Computed values

With PET-OMat-S (machine-learned potential), we obtain for YN (Fm3̄m) (using the ScN cell parameters) a modulus of rigidity (Hill average) of 188.7 GPa, a modulus of elasticity (Hill average) of 485.6 GPa, a c11 of 848.2 GPa, a c12 of 144.7 GPa, a c44 of 121.0 GPa and a ν_VRH of 0.287. Calculations on NbZr₉ (P6̄m2) (pressure: 10 GPa) with PET-OMat-S (machine-learned potential) yield an atomic volume of 20.8 Å^3/atom. Calculations on MgZnO2 (Pmn21) (-0.8% uniaxial strain along [001]) with GGA-PBEsol yield an atomic volume of 11.9 Å^3/atom. Calculations on Ruddlesden–Popper FeSr₂O₃F (AFM stacking of FM (001) layers) with r²SCAN (remark: doubtful) yield a density of states N(E) averaged over approximately E_F ± 0.4 eV of 0.139 states/eV per atom. With vdW-DF-cx, we obtain for MoReTe4 (P-6m2) a density of states N(E) averaged over approximately E_F ± 0.2 eV of 0.613 states/eV per atom. Calculations on Ga₃NAs₂ (P3m1) with MACE-MPA-0 (machine-learned potential) yield a c44 of 29.72 GPa, a ν_VRH of 0.340, an empirically predicted hardness H_V of 3.854 GPa, a polycrystalline longitudinal sound velocity of 4.466 km s⁻¹, a polycrystalline transverse sound velocity of 2.198 km s⁻¹ and a θ_D^el of 272.8 K. Calculations on VTaCdO₆ (P1̄) (P1̄ ordering, 67% unlike pairs) with GGA-PBE (remark: doubtful: it includes the strain energy of another functional's geometry) yield an energy difference ΔE with respect to the Cm ordered configuration of -8.813 meV atom⁻¹. Calculations on MgGaInO₄ (R3m) (-1.5% biaxial strain parallel to (0001)) with GGA-PBEsol yield a strain along the (0001) plane normal of 1.438 %. With GGA-PBEsol, we obtain for SnNiCu₂ (Fm3̄m) a unit cell dimension a of 5.978 Å, a crystal density of 9.468 g/cm^3 and a mean NN distance of 2.589 Å. In experiments on it, a = 5.964 Å (diffraction). Calculations on TiZrO₄ (Cm) with GGA-PBEsol yield an atomic volume of 13.3 Å^3/atom. With GLLB-SC, we obtain for AgYSTe (Pmm2) (-1% biaxial strain parallel to (001)) a calculated band-gap energy of 1.01 eV. With GGA-PBE, we obtain for SnPb₅Se₆ (P2/m) ((010) in-plane biaxial strain of +1.6%, no out-of-plane cell relaxation) a strain energy per atom of 5.222 meV atom⁻¹ and an average in-plane stress (σ_xx + σ_yy)/2 (tensile > 0) of 1.676 GPa. Calculations on MgY6Ag (P-6m2) with RPBE yield a density of states N(E) averaged over approximately E_F ± 0.2 eV of 1.464 states/eV per atom. Calculations on InBN₂ (P3m1) with GGA-PBE yield an enthalpy of formation of 0.24 eV atom⁻¹. Calculations on MgBi2 (P6/mmm) (on the lattice of AgBi2) with GGA-PBE (remark: doubtful) yield a density of states N(E) averaged over approximately E_F ± 0.2 eV of 0.598 states/eV per atom and a mean carrier speed at the Fermi energy of 8.803 10⁵ m/s. With PET-MAD-S 1.6 (machine-learned potential), we obtain for CuPt-ordered InGaSb2 (R3m) an E − E(R3̄m) of -233.6 meV atom⁻¹.